{"formula": "tetragonal ZrO₂", "case": "(110) plane strained biaxially by -3%", "lab value": "unstrained ZrO2 (tetragonal, P42/nmc): highest zone-centre phonon 648 cm⁻¹ (powder, Raman spectroscopy)", "xc": "PBE", "remark": "without LO-TO splitting", "top optical phonon [cm-1]": 663}
{"formula": "epsilon-Fe", "lab value": "Fe (Im-3m): Young's modulus 211.4 GPa (293 K, soft iron); Fe (α bcc, Im-3m): shear modulus 82 GPa", "xc": "MEAM (force field)", "shear modulus (Hill average) [GPa]": 46.78, "Young's modulus (Hill average) [GPa]": 128.8, "elastic constant C11 [GPa]": 234.7, "elastic constant C12 [GPa]": 157.9, "elastic constant C13 [GPa]": 124.5, "elastic constant C33 [GPa]": 281.7}
{"formula": "Ge₂N₂O", "sg": "Cmc2₁", "lab value": "a = 9.312, b = 5.755, c = 5.105 Å (time-of-flight neutron diffraction, on the paper's own axes)", "xc": "PBEsol", "lattice constant a [Å]": 9.344, "lattice constant b [Å]": 5.783, "lattice constant c [Å]": 5.127, "density [g/cm³]": 4.539, "mean distance to the nearest neighbour [Å]": 1.790}
{"formula": "BaSrZr2O6", "sg": "Amm2", "xc": "SevenNet-0 (machine-learned potential)", "volume [Å³/atom]": 15.1}
{"formula": "MoSeTe", "sg": "P6₃mc", "xc": "LDA", "remark": "without LO-TO splitting", "top optical phonon [cm-1]": 322}
{"formula": "famatinite-type Cu₃AsSe₄", "case": "+1.5% [100] uniaxial strain", "xc": "PBE", "density of states within about 0.2 eV of the Fermi level [states/eV per atom]": 0.392, "energy relative to the unstrained cell [meV/atom]": 0.662, "uniaxial stress, positive in tension [GPa]": 0.639}
{"formula": "Ti₆NbN₇", "sg": "R3̄m", "case": "-2.25% [0001] uniaxial strain", "xc": "r²SCAN", "density of states within about 0.4 eV of the Fermi level [states/eV per atom]": 0.413}
{"formula": "YFe₂O₄", "sg": "C2", "xc": "PBE+U", "lattice constant a [Å]": 17.13, "lattice constant b [Å]": 3.499, "lattice constant c [Å]": 6.097, "β of the conventional cell [°]": 95.50}
{"formula": "GeSe", "case": "sheet", "xc": "HSE06", "computed smallest direct gap [eV]": 3.298}
{"formula": "AlN", "sg": "F4̄3m", "lab value": "AlN (P63mc): bulk modulus 201 GPa (ceramic, hot pressed, 1% porosity)", "xc": "PBEsol", "bulk modulus [GPa]": 202}
{"formula": "ordered BaZr₀.₅Ti₀.₅O₃", "sg": "P4/mmm", "lab value": "BaZr0.5Ti0.5O3 (alloy, Pm-3m): band gap 3.3 eV (diffuse reflectance)", "xc": "PBEsol+U", "computed band gap [eV]": 2.26}
{"formula": "In₂GaP₃", "sg": "P3m1", "xc": "MACE-MPA-0 (machine-learned potential)", "energy of formation [eV/atom]": -0.27}